{"formula": "Pt5Pd2Zn", "sg": "I4/mmm", "case": "+2.4% isotropic strain within the (100) plane", "xc": "DFT-HSE06", "density of states within about 0.2 eV of the Fermi energy [states/eV per atom]": 0.621}
{"formula": "InGa7Se5S3", "sg": "P3m1", "case": "-1.5% biaxial strain in the (0001) plane", "xc": "HSE06+D3", "calculated energy band gap [eV]": 2.22}
{"formula": "NbCu7", "sg": "Fm-3m", "xc": "MACE-MPA-0 (machine-learned potential)", "formation energy per atom [eV per atom]": 0.22}
{"formula": "ScMnSi", "sg": "Pnma", "case": "with the lattice vectors of ScMnGe", "xc": "DFT-r2SCAN", "net magnetization [μB/atom]": 0.00}
{"formula": "La3Te4", "sg": "R-3m", "xc": "optPBE-vdW", "formation energy per atom [eV per atom]": -1.54}
{"formula": "carbon dioxide-III", "sg": "Cmce", "case": "pressurized to 6 GPa", "xc": "PBEsol+D3", "calculated E_g^dir [eV]": 6.738}
{"formula": "ordered Mo0.5W0.5O3", "sg": "P4mm", "case": "uniaxial strain ε = -0.8% along [110]", "xc": "DFT-r2SCAN", "remark": "doubtful", "electron band mass [m_0]": 0.26}
{"formula": "Ce2HfO6", "sg": "P-3m1", "case": "uniaxial strain ε = -2% along [0001]", "xc": "LAK", "remark": "doubtful", "electron band mass [m_0]": 4.60}
{"formula": "BaPb5O6", "sg": "C2/m", "xc": "MACE-MPA-0 (machine-learned potential)", "softest optical mode frequency at q = 0 (negative if unstable) [cm-1]": -182.8}
{"formula": "CrGa", "sg": "Fd-3m", "xc": "RPA@r2SCAN", "formation energy per atom [eV per atom]": 0.17}
{"formula": "C8H26Al2N4", "sg": "P-1", "xc": "mBEEF", "electron band mass [m_0]": 1.16}
{"formula": "ordered Sn0.5Si1.5O3", "sg": "R3", "case": "with the lattice vectors of SnGe3O6", "xc": "r2SCAN+rVV10", "average nearest-neighbor distance ⟨d_NN⟩ [Å]": 1.879, "d_avg (Si site to first-shell neighbours) [Å]": 1.874}
{"formula": "C5H3ClN2O2", "sg": "P1", "case": "pressurized to 4 GPa", "xc": "rVV10", "remark": "without LO-TO splitting", "highest phonon wavenumber at q = 0 (without LO–TO splitting) [cm-1]": 3174}
{"formula": "ScPbSe3", "sg": "Cmc21", "xc": "rev-vdW-DF2", "formation energy per atom [eV per atom]": -0.94}
{"formula": "fcc elemental gallium", "experiment": "Ga (Cmcm): volume = 18.63 Å³/atom (220 K, diffraction)", "xc": "r2SCAN-L", "atomic volume [Å^3/atom]": 18.2}
{"formula": "MnFeF6", "sg": "R-3", "case": "on the lattice of MnNiF6", "xc": "DFT-HSE06", "maximum atom-resolved spin moment [Bohr magnetons]": 4.356}